First-principles data

With vdW-DF3-opt1, we obtain for Ga3AlBSb5 (R3m) (remark: doubtful: it includes the strain energy of another functional's geometry) a ΔEf of 0.05 eV atom⁻¹.
Calculations on Hf2Nb2CN3 (No. 47) with PET-MAD-S 1.6 (machine-learned potential) yield a ΔEf of -1.43 eV atom⁻¹.
Calculations on TiWAl (I4mm) with r2SCAN yield a ΔEf of -0.15 eV atom⁻¹.
With r2SCAN, we obtain for full-Heusler TiNi2In a ΔEf of -0.38 eV atom⁻¹. Experimentally, it has a formation enthalpy of -114 kJ/mol, or -0.295 eV per atom (by high-temperature direct reaction calorimetry).
With r2SCAN, we obtain for Ca2MgIn3Zn6 (I4mm) a ΔEf of -0.09 eV atom⁻¹.
With r2SCAN, we obtain for Y2Sc2As3S (No. 65) a ΔEf of -1.83 eV atom⁻¹.
Calculations on ZnS2 (Pa-3) with SCAN+rVV10 yield a ΔEf of -0.56 eV atom⁻¹.
Calculations on Ba2SrSiCl2 (No. 71) with rVV10 yield a ΔEf of -1.57 eV atom⁻¹.
With PBEsol, we obtain for Nb3C2 (No. 160) a ΔEf of -0.54 eV atom⁻¹.
With HSE06, we obtain for Ba2SrIn (No. 123) a ΔEf of -0.26 eV atom⁻¹.
Calculations on PbSn3Se2S2 (No. 65) with LDA yield a ΔEf of -0.50 eV atom⁻¹.
Calculations on BaPtSn3 (I4mm) with r2SCAN yield a ΔEf of -0.74 eV atom⁻¹.
Calculations on CsK2OCl (No. 127) with r2SCAN yield a ΔEf of -1.55 eV atom⁻¹.
Calculations on Zr4Ti3NbGe4 (No. 121) with vdW-DF2 yield a ΔEf of -0.55 eV atom⁻¹.
With r2SCAN+D3(BJ)-ATM, we obtain for YVO4 (yttrium orthovanadate) (No. 141) a ΔEf of -3.31 eV atom⁻¹.
With PBEsol+D3(BJ), we obtain for CsAgBr2 (No. 129) a ΔEf of -1.26 eV atom⁻¹.
Calculations on AgSO3 (silver dithionate) (No. 11) with r2SCAN yield a ΔEf of -0.58 eV atom⁻¹.
Calculations on Pb2HgSTe2 (P-3m1) with SCAN (remark: doubtful: it includes the strain energy of another functional's geometry) yield a ΔEf of -0.30 eV atom⁻¹.
Calculations on LiFeO6Cl (No. 149) with r2SCAN yield a ΔEf of -0.48 eV atom⁻¹.
Calculations on Ti2PtSi2 (Immm) with LAK yield a ΔEf of -0.83 eV atom⁻¹.
With PBEsol+D3(BJ), we obtain for ZnO2 (Pa-3) a ΔEf of -1.06 eV atom⁻¹. Experiment gives it a formation enthalpy of -300 kJ/mol, or -1.04 eV/atom.
Calculations on K2ScO6Cl (Fm-3m) with MACE-MPA-0 (machine-learned potential) yield a ΔEf of -1.03 eV atom⁻¹.
Calculations on TiNbAu (No. 129) with LDA yield a ΔEf of -0.33 eV atom⁻¹.
Calculations on NiCuTe (F-43m) with PBEsol yield a ΔEf of -0.10 eV atom⁻¹.